DFT results

rhombohedral Cu2NiBa (space group #166); LDA; electronic density of states near the Fermi level (within about 0.4 eV): 0.619 states/eV per atom
hexagonal Au2Pd3Sr (space group #191); PBEsol; electronic density of states near the Fermi level (within about 0.4 eV): 0.591 states/eV per atom
orthorhombic Al4CuPt3Ca2 (space group #21), Cd dopant on an Al site (Cd(Al)) (site 1 of 3), on 1 of 12 sublattice sites; r2SCAN; lattice parameter along the a axis: 6.122 angstrom; unit-cell parameter b: 6.140 angstrom; lattice constant c: 10.01 angstrom; average nearest-neighbor distance at the 4-coordinate dopant site: 2.699 angstrom; relative change in mean atomic volume: 1.396 %
orthorhombic uranium boron carbide (100) surface (space group #63), 3.6 Å thick film; r²SCAN+SOC (remark: doubtful: it includes the strain energy of another functional's geometry); surface energy σ: 2.59 J/m²
MgCuVO4 (space group Cmcm), S substituting for O (4-fold site), 1 in 16; HSE06; substitution energy E_sub: 2.95 eV
Tl2Cu2ZrS4 (space group C2/m), neutral S vacancy (3-fold site), 27-atom cell; r2SCAN (remark: doubtful: the result may have an error that comes from the set-up or the analysis); average displacement of first-nearest-neighbor atoms away from the defect site: -0.510 angstrom
BaPt4Si4 (space group I4/m), (001) surface, 6.9 Å film; MS0; work function: 4.09 eV
hexagonal AlHf2B6 (10-10) surface (space group #191), 9.2 Å thick film; r2SCAN; electronic density of states near the Fermi level (within about 0.2 eV): 0.335 states/eV per atom
orthorhombic PdZrSi (space group #62), Ni dopant on a Si site (Ni(Si)), on 1 of 8 sublattice sites; HSE06; calculated energy gap between occupied and unoccupied states: 0.000 eV
cubic CoNb3 (space group #223), neutral Co-on-Nb antisite (Co(Nb)), 32-atom supercell; optB88-vdW; electronic density of states near the Fermi level (within about 0.4 eV): 1.129 states/eV per atom
orthorhombic CoZr4 (space group #72); LDA (remark: doubtful: it includes the strain energy of another functional's geometry); enthalpy of formation: -0.08 eV per atom
V2CuAl (space group P4/mmm), Ni substituting for Cu, 1 in 8; r2SCAN; lattice parameter along the a axis: 3.539 angstrom; lattice constant c: 4.159 angstrom; average nearest-neighbor distance at the 12-coordinate dopant site: 2.640 angstrom; relative change in mean atomic volume: -0.338 %
cubic RhZrAs (space group #216); PBEsol; average electron effective mass: 0.31 m_e
Na8Cu5O10 (space group Cm), neutral Cu vacancy (site 2 of 3), 46-atom cell; HSE06; electronic density of states near the Fermi level (within about 0.4 eV): 0.080 states/eV per atom; spin polarisation of the electronic states near the Fermi level: 50.04 %; total magnetization of the cell: 3 μB; largest single-site spin moment (m_max): 0.683 μB
palmierite-type strontium orthovanadate; r²SCAN+rVV10; calculated widest DOS gap near the Fermi level EF: 4.107 eV; calculated energy gap between occupied and unoccupied states: 4.107 eV; vs expt.: band gap = 3.45 eV (powder, 295 K, UV-visible diffuse reflectance)
rhombohedral Cd4NaAs3 (11-20) surface (space group #166), 11.1 Å thick film; r2SCAN; CBM depth below vacuum: 4.53 eV
monoclinic ScLaI2Br2 (space group #6); vdW-DF-C09; average volume per atom: 31.9 Å3/atom
Hf2ZrSiC4 (space group P3m1), (11-20) surface, 7.0 Å film; HSE12s; CBM depth below vacuum: 2.43 eV
Co3W, thin (100)-oriented layer, film thickness ca. 8 Å, {0001} surface in the underlying hexagonal setting, Ir substitution at the outermost Co positions; HSE06; magnetic moment per atom: 0.57 Bohr magnetons per atom
tetragonal Ni2RhRu (100) surface (space group #119), 3.6 Å thick film; r2SCAN; work function: 5.03 eV
L12 Pd3Ti, Mn dopant on a Ti site (Mn(Ti)), on 1 of 8 sublattice sites; r²SCAN+rVV10; electronic density of states near the Fermi level (within about 0.4 eV): 0.279 states/eV per atom; spin polarisation of the electronic states near the Fermi level: 1.52 %; total magnetization of the cell: 4.678 μB; largest single-site spin moment (m_max): 4.364 μB
monoclinic HPbOI (space group #12), neutral vacant H site (Va(H)), 32-atom supercell; r²SCAN+rVV10; average displacement of first-nearest-neighbor atoms away from the defect site: 0.220 angstrom; largest displacement of a host atom: 0.220 angstrom
monoclinic InSb3STe5 (space group #8); r²SCAN+D4; calculated band gap: 0.42 eV
monoclinic AgNCO (space group #11); vdW-DF-C09 (remark: doubtful: it includes the strain energy of another functional's geometry); enthalpy of formation: -0.17 eV per atom; vs expt.: formation enthalpy = -88.3 kJ/mol (298.15 K)
cubic Au3La3Sb4 (space group #220), Bi dopant on a Sb site (Bi(Sb)), on 1 of 16 sublattice sites; PBEsol; substitution energy E_sub: 0.34 eV
Ti2VC2 (space group C2/m); r2SCAN; shortest nearest-neighbor distance: 1.977 angstrom
tetragonal SrTiO3 (space group I4/mcm); PBEsol (remark: doubtful); harmonic mean of the directional hole effective masses: 1.515 m_e
monoclinic ordered Mg0.5Hg0.25Zn0.25Se0.25S0.75 (space group #8); PBEsol; compression modulus: 60 GPa
okayamalite (Ca2B2SiO7); MACE-MPA-0 (machine-learned potential); average volume per atom: 10.5 Å3/atom; vs expt.: volume = 10.19 Å³/atom (diffraction)
orthorhombic distrontium copper trioxide (space group #71), C dopant on an O site (C(O)) (next to 2 Cu), dopant: C, 6.67%; HSE06; electronic density of states near the Fermi level (within about 0.4 eV): 0.146 states/eV per atom
CrCo4Rh4 (space group Cm); MACE-MPA-0 (machine-learned potential); enthalpy of formation: 0.05 eV per atom
cubic OsBa2H6 (111) surface (space group #225), 13.8 Å thick film; PBEsol; calculated band gap: 1.76 eV